{"compound": "Al5Cu3Ni2", "space_group": "Cm", "method": "PBEsol", "atomic volume [Å^3/atom]": 13}
{"compound": "Mg2CdZnO4", "space_group": "P4/mmm", "system": "neutral O vacancy (next to 2 Cd and 4 Mg), 32-atom cell", "method": "PBE", "computed largest energy gap near the Fermi level [eV]": 1.191, "computed HOMO-LUMO gap [eV]": 1.191}
{"compound": "LiAu3", "system": "(111) film, about 9 Å thick", "method": "PBEsol", "cell length a [Å]": 5.632, "mean nearest-neighbour (NN) spacing [Å]": 2.796, "geometric thickness (center to center of the outermost atoms) [Å]": 7.290}
{"compound": "Cr4FeCoB4", "space_group": "P4/m", "method": "PBE", "ρ [g/cm³]": 6.936, "mean nearest-neighbour (NN) spacing [Å]": 2.025, "cell length a [Å]": 5.427, "unit-cell edge length c [Å]": 2.975, "average distance from Cr to its 6 nearest neighbors [Å]": 2.191}
{"compound": "NbTiO4(0 1 0) surface", "space_group": "Cmmm", "system": "6.7 Å film", "method": "PBEsol", "E_vac − E_F [eV]": 4.0}
{"compound": "Mo4SSe3Te4", "space_group": "Pm", "system": "neutral vacant Se site (Va_{Se}) (site 3 of 3), 24-atom cell, from the pure elements", "method": "rev-vdW-DF2", "formation energy E_f [eV]": 3.3}
{"compound": "MoTiS4", "space_group": "P-6m2", "system": "Se on the S site (Se_{S}) (next to 3 Mo), 1 in 16", "method": "PET-OMat-S (machine-learned potential)", "remark": "doubtful: it includes the strain energy of another functional's geometry", "substitutional energy [eV]": 0.2}
{"compound": "B1 ScN", "expt.": "smallest direct gap = 2.1 eV (rock-salt)", "method": "r²SCAN+rVV10", "computed E_g^dir [eV]": 1.296}
{"compound": "NiSi", "system": "thin (001)-oriented layer, about 8 Å thick", "method": "PBEsol", "cell length a [Å]": 3.376, "unit-cell edge length b [Å]": 5.082, "mean nearest-neighbour (NN) spacing [Å]": 2.251, "geometric thickness (center to center of the outermost atoms) [Å]": 6.711}
{"compound": "Sb2S3", "space_group": "R-3m", "expt.": "Sb2S3 (Pnma): smallest direct gap = 1.72 eV (single crystal, optical absorption)", "method": "rev-vdW-DF2", "computed E_g^dir [eV]": 0.250}
{"compound": "WMoSe4", "space_group": "C2/m", "method": "rVV10", "remark": "doubtful: it includes the strain energy of another functional's geometry", "formation enthalpy [eV atom⁻¹]": -0.5}
{"compound": "In3Al2PAs4", "space_group": "Cm", "method": "PBE", "directionally averaged hole effective mass (harmonic mean) [m₀]": 0.097}
{"compound": "marcasite-type RuSb2", "expt.": "formation enthalpy = -50.4 kJ/mol (give or take 0.016, by direct synthesis calorimetry)", "method": "PBEsol", "remark": "doubtful: it includes the strain energy of another functional's geometry", "formation enthalpy [eV atom⁻¹]": -0.2}
{"compound": "IrAl", "space_group": "P3m1", "system": "neutral Al vacancy (site 3 of 4), under -3% of biaxial strain in the (0001) plane, 32-atom cell, Ir-rich", "method": "PET-MAD-S 1.6 (machine-learned potential)", "formation energy E_f [eV]": 0.7}
{"compound": "C1b PtMnSb(1 1 0) surface", "system": "11.0 Å film", "method": "PBEsol", "remark": "doubtful: it includes the strain energy of another functional's geometry", "specific surface energy [J/m^2]": 1.4}
{"compound": "AgLiF2", "space_group": "I-42d", "system": "Pb on the Li site (Pb_{Li}), 1 in 8", "method": "PBE", "substitutional energy [eV]": 2.8}